With LDA, we obtain for Hf2CSn MAX phase (P63/mmc) a density of states within about 0.4 eV of the Fermi level of 0.348 states/eV per atom. Calculations on O5TiW (No. 31) with PET-OMAD-S (machine-learned potential) yield a bulk modulus of 148 GPa. With PBE, we obtain for the (100) surface of TiNiGeSi (Pmn21) (5.8 Å film) a work function of 4.44 eV. Calculations on a substitutional P impurity at the O site (4-fold site) in Ba2NbNdO6 (No. 12) (16.7% P) with PBEsol yield a lattice constant a of 10.78 Å, a lattice constant b of 6.411 Å, a lattice constant c of 6.384 Å, a mean distance from the doped site to its nearest neighbour of 2.589 Å and a change in volume per atom of 11.54 %. In experiments on bulk PbSe0.5Te0.5 (alloy, Fm-3m), the band gap is 0.3 eV (300 K, optical gap). With HSE06@PBE, we obtain for the (001) Pb2SeTe surface (No. 2) (14.5 Å film) a calculated smallest direct gap of 0.951 eV. With LDA, we obtain for AlN3Sc2 (No. 164) a calculated widest gap near the Fermi level of 0.216 eV and a calculated gap between filled and empty levels of 0.216 eV. With PBE+D3(BJ), we obtain for a nanosheet of MoTe4W (No. 8) (3 layers) (remark: doubtful) an ionization potential of 4.68 eV. Calculations on HfS2Se2Sn (No. 6) with LDA yield a formation energy of -0.97 eV per atom. With WC, we obtain for a (001) slab of HLi4N (about 10 Å thick) an electron affinity of 1.36 eV. Calculations on the (100) FeLiP surface (No. 129) (5.5 Å film) with WC (remark: doubtful) yield a work function of 4.32 eV. With revTPSS, we obtain for a neutral B interstitial defect in Pd3Ru (No. 194) (24-atom cell) a density of states within about 0.4 eV of the Fermi level of 1.263 states/eV per atom, a spin polarisation near the Fermi level of -2.50 %, a net spin moment of the cell of 9.685 μB and a largest spin moment on one atom of 1.212 μB. Experimentally, MgO (Fm-3m) has an ionisation energy of 6.7 eV (MIES). Calculations on the (110) MgO surface (No. 225) (6.0 Å film) with r2SCAN yield an ionization potential of 4.95 eV. Calculations on the (10-10) 2H-AlAuO2 surface (10.2 Å film) with PBE yield an electron affinity of 4.61 eV. Calculations on the (11-20) surface of FeCoPt (P3m1) (5.3 Å film) with CHGNet 0.3.0 (machine-learned potential) yield a surface energy of 1.30 J/m². Calculations on the (100) HfO4Sn surface (No. 65) (13.4 Å film) with LDA yield a surface energy of 1.23 J/m². Calculations on a nanosheet of rhombohedral MoS2 (2 layers) with PBE+D3(BJ) yield a hole mass (harmonic mean over directions) of 0.965 m_e.